DFT-PBEsol run on Mn2Te3 (space group R-3c), under biaxial strain of -1.6% in the (0001) plane (remark: doubtful) finished: volume = 21.6 Å3/atom
DFT-r2SCAN run on TaNb4N5 (space group P-6m2), +2.4% biaxial strain in the (11-20) plane finished: volume = 11.2 Å3/atom
r2SCAN+rVV10 run on ordered GeSe0.5Te0.5 (space group P2_1/m) finished: volume = 25.7 Å3/atom
rev-vdW-DF2 run on CuSe2O5 (space group C2/c) (remark: not the ground state) finished: volume = 13.8 Å3/atom; vs measured: volume = 13.97 Å³/atom (292 K, diffraction)
Stillinger-Weber (force field) run on wurtzite GaN (space group P6_3mc), under biaxial strain of +0.5% in the (0001) plane finished: volume = 11.6 Å3/atom; vs measured: unstrained GaN (P63mc): volume = 11.52 Å³/atom (diffraction)
rev-vdW-DF2 run on Pb4Sb2S5Te2 (space group R-3m), -1.6% uniaxial deformation along [1-100] finished: volume = 27.6 Å3/atom
PET-OMat-S (machine-learned potential) run on MnO2 (space group Fd-3m) finished: volume = 11.6 Å3/atom; vs measured: MnO2 (P42/mnm): volume = 9.26 Å³/atom (diffraction)
rev-vdW-DF2 run on wurtzite AlN finished: volume = 10.5 Å3/atom; vs measured: volume = 10.43 Å³/atom (diffraction)
DFT-PBEsol run on SnCdAs2 (space group P-4m2) finished: volume = 28.0 Å3/atom
DFT-PBEsol run on Ni20B6Sn3 (space group Fm-3m) finished: volume = 10.1 Å3/atom; vs measured: volume = 10.26 Å³/atom (diffraction)
PET-OMAD-S+D3(BJ) (machine-learned potential) run on Sb2Te3 (space group R-3m), -1.5% uniaxial deformation along [11-20] finished: volume = 29.5 Å3/atom; vs measured: unstrained Sb2Te3 (R-3m): volume = 31.97 Å³/atom (302 K, diffraction)
DFT-PBEsol run on Sn3Y (space group Fm-3m), under an applied pressure of 1 GPa finished: volume = 26.2 Å3/atom
PET-OMat-S (machine-learned potential) run on Al2CuAg (space group P4mm), +3% uniaxial deformation along [100] finished: volume = 15.5 Å3/atom
DFT-PBE run on WAsBi (space group Pmn2_1) finished: volume = 22.9 Å3/atom
DFT-r2SCAN run on WNbAs2P2 (space group Cm), -1.5% uniaxial deformation along [001] finished: volume = 16.5 Å3/atom
DFT-PBEsol run on Pb4C3Ge (space group P-4m2), under biaxial strain of -1.5% in the (001) plane finished: volume = 21.2 Å3/atom
DFT-PBE run on Nb5VN6 (space group P-6m2), under biaxial strain of -2% in the (11-20) plane finished: volume = 10.1 Å3/atom
PET-MAD-S 1.6+D3(BJ) (machine-learned potential) run on ordered GaP0.25As0.5Sb0.25 (space group Cm) finished: volume = 23.2 Å3/atom
SevenNet-l3i5 (machine-learned potential) run on AsTe (space group Fm-3m), under biaxial strain of -1% in the (001) plane finished: volume = 25.7 Å3/atom
SevenNet-0 (machine-learned potential) run on Ge3Zr2TiO9 (space group Amm2) finished: volume = 13.9 Å3/atom
DFT-PBEsol run on fcc Cu, under an applied pressure of 2.5 GPa finished: volume = 11.2 Å3/atom; vs measured: Cu (Fm-3m) at ambient pressure: volume = 11.58 Å³/atom (diffraction)
PBE+D3 run on In3P2As (space group Imm2) finished: volume = 27.0 Å3/atom
PET-OMat-S+D3(BJ) (machine-learned potential) run on rhombohedral NbLiO3 (space group R3c) finished: volume = 10.7 Å3/atom; vs measured: volume = 10.62 Å³/atom (diffraction)
PET-OMat-S (machine-learned potential) run on cubic BiRb3, -0.75% uniaxial deformation along [111] finished: volume = 47.6 Å3/atom
SevenNet-0 (machine-learned potential) run on PbAl2ZrSe6 (space group I-42m) finished: volume = 22.9 Å3/atom
rev-vdW-DF2 run on GaBN2 (space group Aem2) finished: volume = 10.9 Å3/atom
DFT-PBE run on MoLa2SbS2 (space group P-4m2) finished: volume = 24.9 Å3/atom
DFT-PBE run on SnTiPb2O6 (space group P4/mmm) finished: volume = 13.2 Å3/atom
MACE-MPA-0 (machine-learned potential) run on Hf2ZrNb2N5 (space group R-3m), -1% biaxial strain in the (0001) plane finished: volume = 11.4 Å3/atom
PET-OMat-S (machine-learned potential) run on Pb2CGe (space group P-4m2) finished: volume = 26.1 Å3/atom
r2SCAN+D3(BJ)-ATM run on CuSbCl4 (space group C2/m) finished: volume = 24.8 Å3/atom
PET-OMAD-S (machine-learned potential) run on ordered Na0.5Li0.5SbSe2 (space group Pmm2) finished: volume = 24.0 Å3/atom